Calculated properties

At the DFT (LDA) level, InNb3Ru4 (R-3m, No. 166) (+0.75% (0001) biaxial strain) shows a density of electronic states g(E) within roughly 0.2 eV on either side of the Fermi level of 1.088 states/eV per atom.
According to DFT-PBEsol, BiNaS2 (R3m, No. 160) has a me* of 0.22 mₑ.
At the DFT-r2SCAN level, RuPt2AgCu4 (R-3m) (+1.5% biaxial strain in the (11-20) plane, other dimensions held) shows a net magnetic moment μ of 0.29 Bohr magnetons per atom.
At the r²SCAN+rVV10 level, Br6GeMn2 (P-31m, No. 162) (ordered, space group P-31m, 67% unlike pairs) shows an a-axis length of 6.755 angstrom, a c-axis lattice parameter of 6.260 angstrom, a mass density of 4.443 g cm⁻³ and a mean nearest-neighbour distance of 2.702 angstrom.
According to mBEEF, C4Ge2Pb3Sn3 (P3m1, No. 156) (pressurized to 1 GPa) has a density of electronic states g(E) within roughly 0.4 eV on either side of the Fermi level of 0.181 states/eV per atom.
According to HSE06+D3, N (P4_2/mnm, No. 136) (pressurized to 1 GPa) has a calculated energy gap of 8.67 eV. Measurements on N2 (Pa-3) find an optical gap of 8.5 eV (film, 6 K, VUV absorption).
At the DFT-PBEsol level, Ag4As2Ba (R-3m, No. 166) shows an E_form of -0.33 eV/atom.
According to DFT-HSE06, Fe2Mn3Ni2 (Imm2, No. 44) (remark: doubtful: it includes the strain energy of another functional's geometry) has an E_form of 0.42 eV/atom.
According to DFT-r2SCAN, GaNiO6Sc2 (R3, No. 146) (fixed Sc2NiAlO6 cell) has a net magnetic moment μ of 0.10 Bohr magnetons per atom.
According to PET-OMat-S (machine-learned potential), MnFe3PtNi3 (Imm2) has an E_form of -0.10 eV/atom.
At the DFT-PBEsol level, Ca4NiS6 (R-3c, No. 167) shows an E_form of -1.55 eV/atom.
At the DFT-r2SCAN level, Co2Ti (I4_1/amd, No. 141) shows a density of electronic states g(E) within roughly 0.4 eV on either side of the Fermi level of 0.972 states/eV per atom and a largest local magnetic moment (spin contribution) of 0.052 Bohr magnetons.
According to DFT-PBEsol, CuF6Sb (P3m1, No. 156) has a calculated energy gap of 0.00 eV.
At the DFT-HSE06 level, ZnY2Pd3 (P4/mmm) (on the lattice of MgY2Pd3) shows a calculated energy gap of 0.00 eV.
According to MVS, Co3Cr (I4/mmm, No. 139) (remark: doubtful) has a net magnetic moment μ of 0.41 Bohr magnetons per atom.
At the DFT-PBEsol level, O15Pb5Sb3Ta (P3m1, No. 156) shows an E_form of -1.58 eV/atom.
At the DFT (LDA) level, Ag5MgZn2 (I4/mmm, No. 139) shows a calculated energy gap of 0.00 eV.
At the rVV10 level, C12H8AgN5Se3 (C2, No. 5) (remark: doubtful) shows a me* of 0.64 mₑ.
According to vdW-DF-cx, BaIPb (R-3m, No. 166) has a lowest zone-center optical phonon frequency (negative if imaginary) of 38.60 cm⁻¹.
At the DFT-PBEsol level, MoNb2O8 (C2/m, No. 12) (fixed V2MoO8 cell) shows a calculated energy gap of 0.00 eV.
At the DFT-r2SCAN level, Co2NiSi3Ti3 (Amm2, No. 38) shows a density of electronic states g(E) within roughly 0.2 eV on either side of the Fermi level of 0.644 states/eV per atom.
According to PET-OMat-S (machine-learned potential), Cd3PbSeTe3 (Pmm2, No. 25) has an E_form of -0.43 eV/atom.
At the MS0 level, Fe2Se6Sr (P-31m, No. 162) (pressurized to 1.5 GPa) shows a net magnetic moment μ of 0.40 Bohr magnetons per atom.
At the DFT-PBEsol level, Ag3AuCd2O8 (P-1, No. 2) (-1.2% (010) biaxial strain) (remark: doubtful) shows a harmonic mean of the directional hole effective masses of 2.858 mₑ.
At the DFT-PBEsol level, Al2As3In2P (Cmm2, No. 35) (-1.5% (001) biaxial strain) shows a volume of 24.3 Å^3/atom.
According to DFT-r2SCAN, BiSbSe3 (Pm, No. 6) has a total energy with respect to the P21/m-ordered phase of -3.053 meV/atom.
At the SCAN level, O7Pb2Ta2 (C2/m, No. 12) (remark: doubtful: it includes the strain energy of another functional's geometry) shows an E_form of -2.41 eV/atom.
At the DFT-r2SCAN level, Au3Co (Pm-3m, No. 221) (remark: not the ground state) shows a mass density of 16.48 g cm⁻³, a mean nearest-neighbour distance of 2.850 angstrom, an a-axis length of 4.030 angstrom and an average distance from the Au site to its 12 nearest neighbors of 2.850 angstrom.
At the GAM level, BPt6V2 (Fm-3m, No. 225) shows a density of electronic states g(E) within roughly 0.2 eV on either side of the Fermi level of 1.125 states/eV per atom, a spin polarisation near the Fermi level of 96.19 % and a largest local magnetic moment (spin contribution) of 2.229 Bohr magnetons.
According to MS1, Ni3SbSr4 (Pmm2, No. 25) has a density of electronic states g(E) within roughly 0.2 eV on either side of the Fermi level of 0.596 states/eV per atom.
According to r²SCAN+SOC, AuLi2S2Se2Ta (Fmm2, No. 42) (fixed Li2AgTaSe2S2 cell) has a me* of 0.39 mₑ.
At the r²SCAN+D4 level, AgBC4P4 (P-43m, No. 215) shows a median energy of optical excitations of 4.839 eV.